DFT results

| Compound | Space group | Functional | Remark | Result | experiment |
|---|---|---|---|---|---|
| F7YZr | P21/m, no. 11 | GGA-PBE | - | calculated density 3.60 g/cm^3; energy relative to competing phases -18 meV per atom; cohesive energy per atom 5.98 eV/atom | - |
| As2MgMn2 | P-3m1, no. 164 | r²SCAN | - | computed band-gap energy 0.92 eV | - |
| Cs2Cu2TiSe4 | P42/mcm | GGA-PBE | - | mean atomic volume 28.4 A^3/atom | volume 27.08 Å³/atom (153 K, diffraction) |
| Br7NbTa2 | I4/mmm, no. 139 | r2SCAN+D4 | - | formation energy -1.02 eV/atom | - |
| wurtzite MgS | - | r2SCAN+rVV10 | - | calculated density 2.08 g/cm^3; energy relative to competing phases 49 meV per atom; cohesive energy per atom 4.10 eV/atom | MgS (Fm-3m): cohesive energy 185 kcal/mol, or 4.01 eV per atom (298 K); MgS (cubic, Fm-3m): density 2.68 g/cm³ (theoretical density) |
| Ca2ScAlO5 | Ima2 | GGA-PBE | - | formation energy -3.12 eV/atom | - |
| F3LiO2Tl2 | P-3m1, no. 164 | r²SCAN | - | total magnetic moment per atom 0.00 μB per atom | - |
| CsGa7 | R-3m, no. 166 | GGA-PBE | - | computed band-gap energy 0.00 eV | - |
| cristobalite-type BO4P | - | G0W0 from r2SCAN | - | min. E_g^dir (G0W0, r2SCAN start) 11.52 eV; smallest vertical gap minus band gap by single-shot GW on r2SCAN orbitals 0.26 eV | - |
| Cs2LiTlF6 | Fm-3m | r²SCAN | - | mean atomic volume 16.8 A^3/atom | - |
| Co5Ga4Nb4Ni2 | I-42m, no. 121 | r²SCAN | - | mean atomic volume 13.6 A^3/atom | - |
| BeCr2O7 | I-4 | r2SCAN+U | - | calculated density 1.71 g/cm^3; energy relative to competing phases 73 meV per atom | - |
| Li2Mn2OSe2 | I4/mmm | r²SCAN | - | maximum altermagnetic spin splitting 1.34 eV; average altermagnetic spin splitting 0.535 eV; energy gain of the most stable altermagnetic configuration over the lowest non-altermagnetic one 0.2 meV per magnetic atom | - |
| OTi | P-62m, no. 189 | GGA-PBE | - | incompressibility 215 GPa | - |
| O6PbRa2Te | R-3, no. 148 | HSE06 | - | computed band-gap energy 2.84 eV | - |
| Cs3FeBr5 | I4/mcm | r2SCAN+rVV10 | - | formation energy -1.63 eV/atom | - |
| Cs3CuAu2Sb2 | C2/m | r²SCAN | - | calculated density 6.23 g/cm^3; energy relative to competing phases 38 meV per atom; cohesive energy per atom 2.73 eV/atom | - |
| HfO5SiSr | C2/c, no. 15 | r²SCAN | - | mean atomic volume 13.4 A^3/atom | - |
| CuIO6Zr | P312, no. 149 | HSE06+D3 | - | mean atomic volume 13.3 A^3/atom | - |
| K8Au7 | Pm-3m | GGA-PBE | - | formation energy -0.28 eV/atom | - |
| Al3C3Ce | P63/mmc, no. 194 | r²SCAN | - | calculated density 4.75 g/cm^3; energy relative to competing phases -15 meV per atom; cohesive energy per atom 5.72 eV/atom; N(E_F) 0.17 per eV per atom | - |
| Br8Ca3Te5Y4 | C2/m, no. 12 | r²SCAN | - | formation energy -2.00 eV/atom | - |
| CaF6Np | P-6m2, no. 187 | r²SCAN | - | computed direct gap E_g^dir 1.12 eV | - |
| inverse spinel Al2NiO4 | Imma, no. 74 | r2SCAN+rVV10 | - | formation energy -2.74 eV/atom | Al2NiO4 (Fd-3m): formation enthalpy -459.25 kcal/mol (298 K) |
| CoFO3Sr2 | Fmm2, no. 42 | r2SCAN+U | - | mean atomic volume 13.6 A^3/atom | - |
| Cl6CoNaRb2 | Immm, no. 71 | r2SCAN+U | - | mean atomic volume 26.3 A^3/atom | - |
| AgNiF3 | R-3 | r2SCAN+U | the magnetic order is undecided | total magnetic moment per atom 0.40 μB per atom | - |
| RbLiSe | P4/nmm | HSEsol | - | mean atomic volume 25.6 A^3/atom | - |
| F6FeNiRb | Imma, no. 74 | r²SCAN | - | total magnetic moment per atom 0.33 μB per atom | - |
| Li4SiO4 | I-42m | HSE06 | - | computed direct gap E_g^dir 7.78 eV | - |
| CsClF2 | R-3m | r2SCAN+rVV10 | - | G 14 GPa; Young's modulus 35 GPa | - |
| ArCaCl2 | R-3m | r2SCAN+rVV10 | - | total magnetic moment per atom 0.00 μB per atom | - |